Calculated properties

PBE predicts that a 2D slab of NiCaPI (space group R3m, #160) (thickness 1 layer) has a mean density of states in a window of roughly ±0.2 eV centred on EF of 0.811 states/eV per atom.

optB88-vdW predicts that a film with its surfaces parallel to the (110) planes of LaSe (lanthanum monoselenide) (≈8 Å thick, La → Y substitution at the outermost La sites) has a mean density of states in a window of roughly ±0.2 eV centred on EF of 0.613 states/eV per atom.

PBEsol gives the (111) facet of AuCu3-type Sn3Y (8.1 Å thick) a mean density of states in a window of roughly ±0.2 eV centred on EF of 0.497 states/eV per atom.

PBEsol gives the (110) surface of ZrTiGe2Si2 (space group F222) (6.5 Å film) a mean density of states in a window of roughly ±0.2 eV centred on EF of 0.500 states/eV per atom.

PBE predicts that a 2D slab of 6R-tantalum disulphide (N = 2 layers) has a mean density of states in a window of roughly ±0.2 eV centred on EF of 0.598 states/eV per atom.

r²SCAN predicts that L12 Ni3Fe (space group Pm-3m) has a mean density of states in a window of roughly ±0.2 eV centred on EF of 0.571 states/eV per atom, an avg. Fermi velocity vF of 3.981 10⁵ m/s, a spin polarisation near the Fermi level of -55.56 % and a maximum site-projected spin moment of 3.160 μ_B. In experiments on Ni3Fe (Pm-3m), the ordered moment is 2.75 μB (for Fe, neutron diffraction).

r²SCAN predicts that the (010) facet of CrB-type NiZr (14.8 Å thick) has a mean density of states in a window of roughly ±0.2 eV centred on EF of 0.738 states/eV per atom.

LDA gives the Mo-Ag compound Mo3Ag2 (space group C2/m, #12) a mean density of states in a window of roughly ±0.2 eV centred on EF of 0.635 states/eV per atom.

r²SCAN gives GeSi3C3Sn (space group P3m1, #156) a mean density of states in a window of roughly ±0.2 eV centred on EF of 0.136 states/eV per atom.

PBEsol predicts that the (111) facet of L12 Zn3Ti (6.7 Å thick) has a mean density of states in a window of roughly ±0.2 eV centred on EF of 0.895 states/eV per atom.

PBE gives a film with its surfaces parallel to the (110) planes of AlP (aluminum monophosphide) (≈10 Å thick, P → Sb substitution at the outermost P sites) a mean density of states in a window of roughly ±0.2 eV centred on EF of 0.094 states/eV per atom.

LDA predicts that the (100) facet of IrNiSi2 (iridium nickel silicide) (space group Pmn21, #31) (3.5 Å thick) has a mean density of states in a window of roughly ±0.2 eV centred on EF of 0.699 states/eV per atom.

WC predicts that the (110) facet of CdO (cadmium monoxide) (space group Fm-3m, #225) (8.3 Å thick) (remark: doubtful) has a mean density of states in a window of roughly ±0.2 eV centred on EF of 0.158 states/eV per atom.

r²SCAN predicts that Cr3Se4 (chromium selenide) (space group C2/m, #12) has a mean density of states in a window of roughly ±0.2 eV centred on EF of 0.245 states/eV per atom, a spin polarisation near the Fermi level of 97.93 % and a maximum site-projected spin moment of 3.494 μ_B. In experiments on Cr3Se4 (C2/m), the ordered moment is 3 μB (for Cr, 4.2 K, Cr II site).

PBEsol predicts that the (100) facet of LaIrSi3 (lanthanum iridium silicide) (space group I4mm, #107) (8.6 Å thick) has a mean density of states in a window of roughly ±0.2 eV centred on EF of 0.478 states/eV per atom.

r²SCAN+rVV10 predicts that the (001) facet of AuCd-type PtMo (4.9 Å thick) has a mean density of states in a window of roughly ±0.2 eV centred on EF of 0.801 states/eV per atom.

PBE predicts that the (100) facet of D023 zirconium trialuminide (10.0 Å thick) has a mean density of states in a window of roughly ±0.2 eV centred on EF of 0.431 states/eV per atom.

revPBE gives the (010) facet of TiZrSiGe (space group P21/m, #11) (7.4 Å thick) a mean density of states in a window of roughly ±0.2 eV centred on EF of 0.637 states/eV per atom.

optB88-vdW predicts that the (0001) facet of TaGe2 (tantalum digermanide) (space group P6222, #180) (13.6 Å thick) has a mean density of states in a window of roughly ±0.2 eV centred on EF of 0.637 states/eV per atom.

PBEsol gives δ′-NbN (space group P63/mmc) a mean density of states in a window of roughly ±0.2 eV centred on EF of 0.203 states/eV per atom and an avg. Fermi velocity vF of 4.712 10⁵ m/s.

RPBE gives the (010) facet of orthorhombic platinum monosilicide (7.2 Å thick) (remark: doubtful) a mean density of states in a window of roughly ±0.2 eV centred on EF of 0.360 states/eV per atom.

rev-vdW-DF2 predicts that the (001) facet of Ru-Ir compound RuIr (space group Pmmn, #59) (9.5 Å thick) has a mean density of states in a window of roughly ±0.2 eV centred on EF of 1.409 states/eV per atom.

LDA predicts that a 2D slab of ZrMoS4 (zirconium molybdenum sulfide) (space group Pmmn, #59) (N = 2 layers) has a mean density of states in a window of roughly ±0.2 eV centred on EF of 0.617 states/eV per atom.

PBE predicts that LaNiSi2 (lanthanum nickel silicide) (space group Cmcm, #63) has a mean density of states in a window of roughly ±0.2 eV centred on EF of 0.446 states/eV per atom.

optB88-vdW predicts that the (100) surface of Ni2GeSi (space group Pmn21) (10.2 Å film) has a mean density of states in a window of roughly ±0.2 eV centred on EF of 0.399 states/eV per atom.

PBEsol gives a film with its surfaces parallel to the (0001) planes of TaSi2 (tantalum disilicide) (≈9 Å thick, Si → As substitution at the outermost Si sites) a mean density of states in a window of roughly ±0.2 eV centred on EF of 0.325 states/eV per atom.

PBEsol predicts that the W-Mo compound W5Mo2 (space group C2/m, #12) has a mean density of states in a window of roughly ±0.2 eV centred on EF of 0.502 states/eV per atom.

PBEsol gives the (001) surface of C54 TiSi2 (space group Fddd) (8.5 Å film) a mean density of states in a window of roughly ±0.2 eV centred on EF of 0.777 states/eV per atom.

r²SCAN gives the (0001) facet of W-Mo compound WMo2 (space group P-3m1, #164) (5.4 Å thick) a mean density of states in a window of roughly ±0.2 eV centred on EF of 1.022 states/eV per atom.

LDA predicts that a film with its surfaces parallel to the (001) planes of Cu-Ni-Sn compound CuNi3Sn2 (t_film ≈ 13 Å, surface ∥ parent {001}_tet, Al replacing the outermost Sn) has a mean density of states in a window of roughly ±0.2 eV centred on EF of 0.554 states/eV per atom.

LDA gives VOCl (vanadium oxymonochloride) (space group Pmmn, #59) a mean density of states in a window of roughly ±0.2 eV centred on EF of 0.839 states/eV per atom, a spin polarisation near the Fermi level of 100 % and a maximum site-projected spin moment of 2.101 μ_B. Experimentally, it has an ordered moment of 1.48 μB (orthorhombic, for V, 4 K).

PBE gives the (101) facet of Ru-Ni compound RuNi (space group P4/mmm, #123) (8.5 Å thick) a mean density of states in a window of roughly ±0.2 eV centred on EF of 1.497 states/eV per atom.